Within MACE-MPA-0 (machine-learned potential), monoclinic NiCo3Ge2 (Pm, #6) is found to have a min. optical phonon freq. at Γ (imag. as negative) of 96.45 cm⁻¹.

Within GFN1-xTB (tight binding), trigonal PtZrSe4 (P-3m1, #164) (remark: doubtful: it relaxed to a cell whose proportions differ from the given one's by over 8%) is found to have a volume of 21.1 A^3/atom.

monoclinic InTlMg10 (C2, #5) ((001) plane strained biaxially by -3.6%) was studied in DFT-PBE, where its volume equals 22.6 A^3/atom.

Within DFT-PBEsol, sulvanite-type TaCu3S4 is found to have a min. optical phonon freq. at Γ (imag. as negative) of 87.39 cm⁻¹, a mean high-frequency relative permittivity of 6.388, a zero-frequency electronic refractive index (directional average) of 2.527 and a birefringence (n_e − n_o) of 0.000. Experimentally, TaCu3S4 (P-43m) has a refractive index of 2.45 (film, at 477 nm, optical interference fringes).

Within PET-OMat-S (machine-learned potential), Ta6AsP5 (P-62m) is found to have a volume of 16.1 A^3/atom.

Within hybrid DFT (HSE06), monoclinic ordered In0.25Al0.75As (Cm, #8) (uniaxial strain ∥ [001]: +2%) is found to have a calculated electronic band gap of 1.91 eV.

Within DFT (r2SCAN), monoclinic GeO2 (Cc, #9) is found to have a CBM effective mass of 0.49 m0.

Within WC, monoclinic Mo5TaN6 (C2/m, #12) is found to have a DOS within ~0.4 eV of E_F of 0.433 states/eV per atom.

Within DFT (r2SCAN), Hg2ZnSeTe2 (Imm2) (remark: doubtful: it includes the strain energy of another functional's geometry) is found to have an enthalpy of formation of -0.34 eV/atom.

Within SevenNet-l3i5 (machine-learned potential), hexagonal CuAl (P-6m2, #187) ((0001) plane strained biaxially by +0.8%) is found to have an elastic strain energy of 0.811 meV per atom and a ⟨σ_∥⟩ (tension positive) of 1.174 GPa.

trigonal GaScYN3 (P3m1, #156) (at the lattice parameters of YScInN3) was studied in GW (G0W0@LDA), where its calculated E_g^dir equals 2.494 eV.

Within DFT-PBEsol, Ag2CuGa (P4/mmm) (at 16 GPa) is found to have a unit-cell parameter a of 3.817 Å, a ρ_calc of 10.70 g/cm³, an avg. NN distance r_NN of 2.664 Å and an average nearest-neighbor distance at the 12-coordinate Ga site of 2.676 Å.

Within DFT-PBEsol, cubic AgLi3 (Fm-3m, #225) is found to have an incompressibility of 28 GPa.

Within DFT-PBEsol, rhombohedral MnNa4SiF12 (R-3m, #166) (remark: doubtful) is found to have a harmonic average of the effective mass of holes over crystal directions of 7.369 m0.

InCu7O4 (C2/m) was studied in MACE-MPA-0 (machine-learned potential), where its VRH shear modulus G equals 8.01 GPa, its isotropic Young's modulus in the Voigt–Reuss–Hill (VRH) scheme equals 23.09 GPa, its Poisson's ratio (Hill) equals 0.441, its longitudinal acoustic velocity (polycrystalline average) equals 3.575 km s⁻¹, its isotropic aggregate V_S equals 1.158 km s⁻¹ and its θ_D from elastic constants equals 161.1 K.

Within MACE-MPA-0+D3(BJ) (machine-learned potential), rhombohedral BiAgAsI (R3m, #160) is found to have an enthalpy of formation of -0.17 eV/atom.

Within DFT-PBEsol, cubic CrHfEuKO6 (F-43m, #216) is found to have an enthalpy of formation of -2.65 eV/atom.

Within DFT-PBE, HfZrN2 (C2/m) (+1.5% uniaxial strain along [001]) is found to have a calculated electronic band gap of 0.00 eV.

Within DFT (r2SCAN), Hf2Ti3N5 (Immm) (-1.6% biaxial strain in the (001) plane) is found to have a longest Hf–X distance (X = first-shell neighbor) of 2.249 Å and a lattice strain perpendicular to the (001) planes of 1.066 %.

InAlPSb (Pmm2) (+1.5% biaxial strain in the (010) plane, other dimensions held) was studied in hybrid DFT (HSE06), where its calculated E_g^dir equals 0.778 eV.

Within SevenNet-l3i5 (machine-learned potential), monoclinic FeLiP2O7 (P2_1, #4) (uniaxial strain ∥ [001]: -3%) (remark: not the ground state) is found to have an elastic strain energy of 3.156 meV per atom and a uniaxial stress σ (positive in tension) of -2.648 GPa.

hexagonal Co6MgGe3Si3 (P-6m2, #187) was studied in DFT-PBE, where its enthalpy of formation equals -0.36 eV/atom.

Within GW (G0W0@PBE), ilmenite-type LiAsO3 is found to have a calculated electronic band gap of 6.07 eV.

Within GLLB-SC, trigonal ordered Ga0.75Al0.25P (P3m1, #156) (at the lattice parameters of Ga3AlAs4) is found to have a CBM effective mass of 0.13 m0.

hexagonal Zr5HfN6 (P-6m2, #187) was studied in PET-OMat-S (machine-learned potential), where its VRH shear modulus G equals 138.4 GPa, its isotropic Young's modulus in the Voigt–Reuss–Hill (VRH) scheme equals 346.5 GPa, its elastic modulus C11 equals 442.3 GPa, its elastic modulus C12 equals 138.7 GPa, its elastic modulus C13 equals 115.8 GPa and its elastic modulus C33 equals 471.6 GPa.

Within rev-vdW-DF2, CoCl2 (P-3m1) is found to have a VRH shear modulus G of 11.15 GPa, an isotropic Young's modulus in the Voigt–Reuss–Hill (VRH) scheme of 29.33 GPa, an elastic modulus C11 of 61.97 GPa, an elastic modulus C12 of 31.77 GPa, an elastic modulus C13 of 11.08 GPa and an elastic modulus C33 of 30.93 GPa.

Within WC, trigonal ZrTaCN (P3m1, #156) (uniaxial strain ∥ [1-100]: -1.2%) is found to have a DOS within ~0.2 eV of E_F of 0.705 states/eV per atom and an average band velocity magnitude at E_F of 3.002 10⁵ m/s.

Within r2SCAN+rVV10, a 2D sheet of MoPtSeTe3 is found to have a DOS within ~0.2 eV of E_F of 0.636 states/eV per atom.

Within HSE06@PBE, a sheet of MoTe4Br (-1% uniaxial strain in its plane, at right angles to a shortest lattice vector) is found to have a calculated electronic band gap of 1.51 eV.

rock-salt MgO ((111) plane strained biaxially by -1.5%) was studied in DFT (LDA) (remark: without LO-TO splitting), where its ω_max(Γ) equals 434 cm⁻¹. Experiment gives unstrained MgO (rocksalt, Fm-3m) a highest zone-centre phonon of 396 cm⁻¹ (single crystal, 300 K, infrared spectroscopic ellipsometry).

trigonal Al3NP2 (P3m1, #156) ((0001) plane strained biaxially by -3%) was studied in DFT-PBE, where its unit-cell parameter a equals 3.526 Å, its lattice constant c equals 9.147 Å, its ρ_calc equals 2.646 g/cm³, its avg. NN distance r_NN equals 2.120 Å, its shortest center-to-vertex distance in the P coordination polyhedron equals 2.267 Å and its longest P–X distance (X = first-shell neighbor) equals 2.355 Å.

Within DFT-PBEsol, tetragonal NbErO4 (I-4m2, #119) ((001) plane strained biaxially by +4.5%) is found to have a lattice strain perpendicular to the (001) planes of -4.802 %.